HSE06 with spin-orbit coupling gives Li5ZnSnSb (lithium zinc tin antimonide) (R3m, No. 160) an Eg,dir − Eg (HSE06+SOC) of 0.97 eV and a decrease in the HSE06 bandgap on including SOC of 0.18 eV.
r²SCAN+rVV10 gives Cs2LiInCl6 (cesium lithium indium chloride) (R-3m, No. 166) a ρ of 3.65 g/cm^3, an E_compound − E_competing phases of -21 meV atom⁻¹ and an E_coh of 3.41 eV/atom.
HSE06 predicts that BeLi2P4O12 (P-4, No. 81) has a mean atomic volume of 11.6 Å³/atom.
r2SCAN gives AgBr (F-43m) a computed band gap of 1.53 eV. In the lab, AgBr (Fm-3m) shows a band gap of 2.69 eV (4.2 K, optical absorption).
r²SCAN+U predicts that NiGaF6 (nickel gallium fluoride) (R-3, No. 148) has an E_form of -2.35 eV/atom.
r2SCAN predicts that intermetallic SrBi3 (Pm-3m, No. 221) has a ρ of 9.20 g/cm^3, an E_compound − E_competing phases of 55 meV atom⁻¹, an E_coh of 2.64 eV/atom and a density of states at the Fermi level of 0.44 per eV per atom.
r2SCAN predicts that SrPbLu2O6 (strontium lead lutetium oxide) (R3, No. 146) has an E_form of -2.84 eV/atom.
PBE predicts that CuAuSe4 (copper gold selenide) (P2_1/m, No. 11) has a ρ of 6.88 g/cm^3, an E_compound − E_competing phases of -7 meV atom⁻¹, an E_coh of 2.93 eV/atom and a density of states at the Fermi level of 0.02 per eV per atom.
r2SCAN gives Nb2LiB6H2 (Amm2, No. 38) (non-spin-polarized) a ρ of 4.23 g/cm^3, an E_coh of 5.60 eV/atom and a density of states at the Fermi level of 0.29 per eV per atom.
r²SCAN+U predicts that CoRhB2O6 (R-3, No. 148) (non-spin-polarized) has a bulk modulus B0 of 236 GPa.
r²SCAN+rVV10 gives NiN2H6Br2 (C2/m, No. 12) a mean atomic volume of 11.6 Å³/atom.
r²SCAN+U+rVV10 predicts that Cr2O3F (Cc, No. 9) has a computed band gap of 0.00 eV.
r2SCAN predicts that intermetallic LuCoAl (P3m1, No. 156) has a maximum on-site magnetic moment of 1.54 μB, a magnetic polarization J of 0.25 T, a magnitude of the spin polarization at the Fermi level of 27 % and an energy of the lowest non-ferromagnetic order relative to the ferromagnetic state of 10 meV per magnetic atom.
PBE predicts that MnHfTiO5 (Cmc21) has a net magnetic moment μ of 0.00 μB per atom.
HSEsol gives AgRbBrCl2 (I4/m, No. 87) a net magnetic moment μ of 0.07 μB per atom.
DD-r²SCANH gives Al3B2P5O20 (C2, No. 5) a smallest vertical gap relative to the band gap Eg, both from DD-r2SCANH of 0.04 eV.
PBE predicts that BaCr5Se8 (barium chromium selenide) (C2/m, No. 12) has a net magnetic moment μ of 0.00 μB per atom.
r2SCAN gives CrGeO4 (I41md) a mean atomic volume of 9.4 Å³/atom.
r2SCAN predicts that MgVB4 (Immm) (no spin) has an elastic shear modulus of 209 GPa and an elastic modulus of 475 GPa.
PBE predicts that Tl2BaF4 (I4/mmm) has a net magnetic moment μ of 0.00 μB per atom.
PBE predicts that intermetallic Nb3In (Pm-3n, No. 223) has a mean atomic volume of 18.9 Å³/atom. In experiments on it, the volume is 18.64 Å³/atom (diffraction).
r²SCAN+rVV10 predicts that Cs3AuPb2Ge2 (cesium gold lead germanide) (Pmmn, No. 59) has an elastic shear modulus of 8 GPa and an elastic modulus of 21 GPa.
r²SCAN+rVV10 gives PdCl3 (P21/c) an E_form of -0.61 eV/atom.
PBE predicts that inverse Heusler Mn2CoGa (F-43m) has an E_form of -0.14 eV/atom.